According to r²SCAN+D4, SiH3Br [P21/c] has an E<sub>form</sub> of -0.24 eV atom⁻¹.
At the r²SCAN level, SrGe6 [Cmcm] shows an E<sub>form</sub> of -0.13 eV atom⁻¹.
According to r²SCAN, Cs<sub>2</sub>NaTiF<sub>6</sub> [Fm-3m, #225] has a bulk modulus B<sub>0</sub> of 42 GPa.
At the r²SCAN+rVV10 level, Na<sub>2</sub>La<sub>2</sub>Sb<sub>2</sub>O [I4/mmm, #139] shows a modulus of rigidity of 37 GPa and an elastic modulus of 92 GPa.
According to r²SCAN+rVV10, Ag<sub>3</sub>BiS<sub>2</sub>Cl<sub>2</sub> [R-3m, #166] has a theoretical bandgap of 0.95 eV.
At the r²SCAN level, SnP<sub>4</sub>F<sub>2</sub> [Pm, #6] shows a density of 3.35 g/cc, an energy relative to competing phases of 79 meV/atom and a crystal binding energy relative to isolated atoms of 3.60 eV atom⁻¹.
According to r²SCAN, ErZnAsO [P4/nmm, #129] has a density of 8.01 g/cc and an energy relative to competing phases of -15 meV/atom.
According to r²SCAN+rVV10, ZnMnSe<sub>2</sub> [Pna2<sub>1</sub>, #33] has a total magnetic moment per atom of 0.00 μ_B/atom.
At the r²SCAN level, Mn<sub>3</sub>Ge<sub>2</sub>Sb [P-6m2, #187] shows a total magnetic moment per atom of 0.00 μ_B/atom.
At the r²SCAN+rVV10 level, Rb<sub>6</sub>AlSb<sub>3</sub> [P2<sub>1</sub>/m, #11] shows an E<sub>form</sub> of -0.57 eV atom⁻¹.
At the r²SCAN level, HgCo2O4 [Fd-3m] shows an E<sub>form</sub> of -1.02 eV atom⁻¹.
At the GGA-PBE level, Rb<sub>2</sub>KMoF<sub>6</sub> [Fm-3m, #225] shows a highest magnetic moment on any atom of 1.69 μB, a spontaneous magnetization of 0.00 T and an energy of the lowest non-ferromagnetic order relative to the ferromagnetic state of -1 meV per magnetic atom.
At the r²SCAN level, SrIrIn<sub>2</sub> [Cmcm, #63] shows a bulk modulus B<sub>0</sub> of 61 GPa.
At the r²SCAN level, beryllium diboride (BeB<sub>2</sub>) [P6<sub>3</sub>mc, #186] shows a V/N of 6.5 Å^3/atom.
According to r²SCAN, NaSn<sub>2</sub>BS<sub>6</sub> [I-42d, #122] has an E<sub>form</sub> of -0.57 eV atom⁻¹.
At the r²SCAN+rVV10 level, La<sub>10</sub>Ru<sub>5</sub>Cl<sub>4</sub> [C2/m, #12] shows a V/N of 28.7 Å^3/atom.
According to GGA-PBE, Cs2In3I11 [C2] has an E<sub>form</sub> of -0.80 eV atom⁻¹.
According to DD-RSH-CAM with spin-orbit coupling, BaPbBr<sub>4</sub> [Pmn2<sub>1</sub>, #31] has a theoretical bandgap of 4.30 eV.
According to r²SCAN, Hf<sub>2</sub>V<sub>3</sub>Zn [P6<sub>3</sub>/mmc, #194] has a V/N of 16.5 Å^3/atom.
At the GGA-PBE level, Rb<sub>4</sub>TiSe<sub>4</sub> [P-42<sub>1</sub>c, #114] (spin polarization neglected) shows a V/N of 38.7 Å^3/atom.
According to HSE, CsLaTiO<sub>4</sub> [P4/nmm, #129] has a V/N of 16.3 Å^3/atom.
According to GGA-PBE, HfMo [Pm-3m] has a total magnetic moment per atom of 0.00 μ_B/atom.
According to r²SCANh, bixbyite-type Zr<sub>2</sub>ON<sub>2</sub> [Ibca, #73] has a V/N of 13.0 Å^3/atom.
At the r²SCAN+rVV10 level, Fe<sub>3</sub>(OH)Cl<sub>5</sub> [P31m, #157] shows a density of 3.33 g/cc, an energy relative to competing phases of 5 meV/atom and a crystal binding energy relative to isolated atoms of 3.82 eV atom⁻¹.
At the GGA-PBE level, KZn2Si2 [I4/mmm] shows an E<sub>form</sub> of 0.00 eV atom⁻¹.
At the r²SCAN+rVV10 level, RbBa<sub>3</sub>N [P6<sub>3</sub>/mmc, #194] shows a V/N of 53.5 Å^3/atom.
At the r²SCAN+U level, CsCoO2 [Ima2] shows a highest magnetic moment on any atom of 2.72 μB, a spontaneous magnetization of 0.00 T and an energy of the lowest non-ferromagnetic order relative to the ferromagnetic state of -317.2 meV per magnetic atom. As measured, CsCoO2 (Cmce) has an ordered moment of 2.628 μB (for Co, 300 K, neutron powder diffraction).
According to r²SCAN+rVV10, Li<sub>2</sub>Zn(CO<sub>3</sub>)<sub>2</sub> [P-1, #2] has a total magnetic moment per atom of 0.00 μ_B/atom.
According to GGA-PBE, VCoB<sub>8</sub> [P2/m, #10] has a density of 4.36 g/cc, an energy relative to competing phases of 88 meV/atom, a crystal binding energy relative to isolated atoms of 6.26 eV atom⁻¹ and a density of states at the Fermi level of 0.29 per eV per atom.
According to GGA-PBE, MnNi3H [Pm-3m] has a total magnetic moment per atom of 0.92 μ_B/atom.
According to r²SCAN+rVV10, TiSn2S4 [Pbam] has a total magnetic moment per atom of 0.00 μ_B/atom.
According to GGA-PBE, YNiAl<sub>4</sub>Ge<sub>2</sub> [R-3m, #166] has an E<sub>form</sub> of -0.50 eV atom⁻¹.